First-principles data

Crystal	Space group	Method	Remark	Result	expt.
Cu2AuGe (copper gold germanide)	Pmma	r²SCAN	-	mean atomic volume 15.8 Å3/atom	-
zinc gallium telluride	I-42m	r2SCAN+rVV10	-	mean atomic volume 29.9 Å3/atom	-
TlAuS2	Cmcm	r²SCAN	-	mean atomic volume 28.9 Å3/atom	-
wolframite-type MgMoO4	P2/c	HSE06	-	calculated bandgap 3.95 eV	MgMoO4 (C2/m): band gap 4.97 eV (single crystal, optical absorption edge)
Ru2Mg2Cu3NaO12	Pn-3	r2SCANh	-	magnetic moment 0.00 μB per atom	-
YTiO3 (yttrium titanium oxide)	P-1	r2SCAN+U	-	volumetric mass density 4.86 g/cm^3	-
La2BN3	Pmmn	the learned potential PET-MAD, at its own relaxed structure and not DFT's	-	MLIP-relaxed volume 15.85 Å3/atom; formation energy from a machine learning potential at its own optimized geometries -1.496 eV/atom; energy relative to competing phases from a machine-learning potential at its own optimized geometries 89 meV atom⁻¹	-
BaSrTiF6 (barium strontium titanium fluoride)	C2/m	r2SCAN+U	-	maximum local magnetic moment 0.91 μB; magnetisation μ0M 0.00 T; energetic preference for ferromagnetism over the lowest-lying alternative ordering -118 meV per magnetic atom	-
KScO2 (potassium scandium oxide)	I-42d	r²SCAN	-	mean atomic volume 17.7 Å3/atom	-
cobaltic fluoride	C2/m	the RPA on the spins' coupling (on r2SCAN+U's orbitals)	-	RPA energy gain of ferromagnetic over antiparallel alignment -122 meV per magnetic atom; single-anion-mediated magnetic coupling from the RPA -20.3 meV	-
thorium nitride iodide	P4/nmm	G0W0@r2SCAN, before the exciton	-	calculated Eg (G0W0, no excitonic correction) 4.19 eV	-
Mg2IrO4 (magnesium iridium oxide)	Pbam	r²SCAN	the magnetic order is undecided	maximum local magnetic moment 0.48 μB; magnetisation μ0M 0.16 T; magnitude of the spin polarization at the Fermi level 94 %; energetic preference for ferromagnetism over the lowest-lying alternative ordering 1 meV per magnetic atom	-